formula; symmetry; system; functional; result; measured
CaMg8Al4; C2/m; neutral Mg interstitial, 26-atom cell; DFT-HSE06; N(E) within ~0.4 eV of EF 0.336 states/eV per atom; -
BaMgF₄ (barium magnesium fluoride); -; (010) slab, about 7 Å thick, with chlorine in place of the outermost fluorine; DFT-PBEsol; E_vac − E_VBM 6.08 eV; -
A15 IrTi₃; -; -; DFT-r2SCAN; cell parameter a 4.999 Å; a = 5.012 Å (experimental value quoted from ICSD 641115)
tetragonal InKCs₂Br₄; I4/mmm; -; DFT-HSE06; "volumetric mass density 3.485 g/cm3; nearest-neighbor distance averaged over all atoms 3.518 Å; cell parameter a 7.062 Å; c lattice constant 14.13 Å; mean bond length at the K site for 6-fold coordination 3.543 Å; mean bond length at the Cs site for 6-fold coordination 3.531 Å"; -